DFT results

Compound & Space group & System & Method & Result & lab value \\
\hline
BeCdPo2 & I-42d & - & r2SCAN+rVV10 & bulk modulus K 44 GPa & - \\
Ge2IrO6 & Cmmm & - & DFT-r2SCAN & calculated E_gap 0.00 eV & - \\
Cu6InGe & P4/mmm & - & DFT-r2SCAN & heat of formation 0.03 eV per atom & - \\
Ba10Cu2Nb15O50Rb3 & P2/m & - & DFT-r2SCAN & heat of formation -2.96 eV per atom & - \\
Al12Ba8O25 & P-43m & - & DFT-HSE06 & volume per atom 18.4 Å3/atom & - \\
H9LaSr3 & Pm-3m & - & DFT-r2SCAN & shear modulus G 31 GPa; E 74 GPa & - \\
Al4As6Ga3Sb & R3 & (01-12) surface plane & DFT-r2SCAN & surface energy σ 0.86 J m-2 & - \\
BCsP4Si3 & P1 & - & vdW-DF-cx & ρ 2.82 g/cm3; energy above the convex hull of competing phases 40 meV atom⁻¹ & - \\
Zn3Ga4Ge6N14 & P3 & - & a learned potential, on a structure that the potential relaxed and DFT didn't & volume of the MLFF-optimized structure without DFT optimization 11.59 Å3/atom; E_f (MLIP energy and geometry, not DFT-relaxed) -0.368 eV per atom; machine-learned force field energy above the hull of competing phases (MLFF-optimised geometry, not optimised by DFT) 35 meV atom⁻¹ & - \\
F6GeTi & P213 & - & DFT-r2SCAN & shear modulus G 7 GPa; E 16 GPa & - \\
BiO7ReZn & P-3 & - & r2SCAN+rVV10 & volume per atom 14.3 Å3/atom & - \\
Bi4As2S3 & P-3m1 & - & r2SCAN+rVV10 & heat of formation -0.21 eV per atom & - \\
Ag4Al4SnTe16Zn7 & P-4 & - & HSEsol & magnetic moment per atom 0.00 μB per atom & - \\
KLi5Nb6O12 & P-3m1 & - & DFT-r2SCAN & shear modulus G 107 GPa; E 265 GPa & - \\
Ge3O8Si & P21/c & - & r2SCAN, without spin-orbit coupling, over all directions & electron effective mass 0.33 mₑ & - \\
AlCr4NiTe8 & F-43m & - & DFT-r2SCAN & maximum on-site magnetic moment 3.20 Bohr magnetons; magnetization 0.36 T; abs(P(EF)) 80 %; FM stabilisation energy against the most favourable competing order 8 meV per magnetic atom & - \\
Co3IrS4Sb4 & R3 & - & DFT-HSE06 & calculated lowest direct bandgap 1.73 eV & - \\
Ag24Al7F48Gd & P-1 & - & DFT-r2SCAN & shear modulus G 10 GPa; E 30 GPa & - \\
BaLi2O7Ta2 & I4/mmm & - & DFT-r2SCAN & shear modulus G 84 GPa; E 204 GPa & - \\
Hf5O13Sc2 & P1 & - & DFT-HSE06 & calculated E_gap 6.07 eV & - \\
C6Sn4Zr9 & R-3m & - & DFT-r2SCAN & shear modulus G 98 GPa; E 241 GPa & - \\
Cu2SeSiTe2 & Cmc21 & (100) surface plane & DFT-r2SCAN & surface energy σ 0.20 J m-2 & - \\
tricalcium divanadate (Ca3V2O8) & R-3c & - & DFT-r2SCAN & bulk modulus K 92 GPa & Ca3V2O8 (trigonal whitlockite-related, R3c): bulk modulus = 69 GPa (296 K, high-pressure synchrotron powder XRD) \\
As2BaHgNa2Ra2S2 & P-3m1 & neutral vacancy on the S sublattice (V_S) & DFT-r2SCAN & M_tot(with vacancy) − M_tot(pristine) 0.00 Bohr magnetons & - \\